Simulation summary

spinel magnesium thiochromite (using the CdCr2S4 cell parameters) was studied in HSE06, where its magnetization M equals 0.9 μ_B/atom.

Within PBE, Co3Si (P63/mmc) (spins alternating (0001) planes) is found to have a magnetization M of 0.0 μ_B/atom.

erbium (Fm-3m, No. 225) was studied in LDA (VWN) (remark: not the ground state), where its magnetization M equals 2.2 μ_B/atom. Measurements on Er (P63/mmc) find a saturation moment per atom of 9.1 μB (low-temperature saturation magnetization).

NbTi3O8 (C2/m, No. 12) (under uniaxial strain of +1.2% in the [100] direction) was studied in PBE, where its magnetization M equals 0.0 μ_B/atom.

Within PBE+U, inverse trirutile WV2O6 is found to have a magnetization M of 0.4 μ_B/atom.

Bi2FeAlO6 (Pmm2, No. 25) (under biaxial strain of +2% in the (001) plane) was studied in HSE06 (remark: not the ground state), where its magnetization M equals 0.5 μ_B/atom.

Within optB86b-vdW, NbV2MoO6 (R3, No. 146) (remark: doubtful) is found to have a magnetization M of 0.2 μ_B/atom.

Within PBE+rVV10L, Mn3Ge (Pm-3m) (remark: doubtful) is found to have a magnetization M of 1.3 μ_B/atom. In experiments on Mn3Ge (D0_22, I4/mmm), the saturation moment per atom is 0.23 μB (298 K, composition Mn3.4Ge).

Within PBE+U, NaMn2SnF9 (C2/c) is found to have a magnetization M of 0.6 μ_B/atom.

Within RPBE, Mn2FeO3 (P-3m1, No. 164) is found to have a magnetization M of 0.0 μ_B/atom.

LiCu2CrF7 (C2/c, No. 15) was studied in r²SCAN, where its magnetization M equals 0.4 μ_B/atom.

HfZrVS6 (P3m1, No. 156) was studied in PBEsol, where its magnetization M equals 0.2 μ_B/atom.

Within PBEsol, Tl2VCS (P-6m2, No. 187) is found to have a magnetization M of 0.2 μ_B/atom.

Within PBEsol, ordered Fe2Sb0.5As0.5 (P4mm, No. 99) is found to have a magnetization M of 1.2 μ_B/atom.

KMnH3 (Pm-3m, No. 221) was studied in PBEsol, where its magnetization M equals 0.0 μ_B/atom.

CaCu5-type LaCo5 (P6/mmm) (-1% uniaxial strain along [1-100]) was studied in PBEsol, where its magnetization M equals 1.1 μ_B/atom. In experiments on unstrained LaCo5 (CaCu5 type, P6/mmm), the saturation moment per atom is 1.18 μB (4.2 K).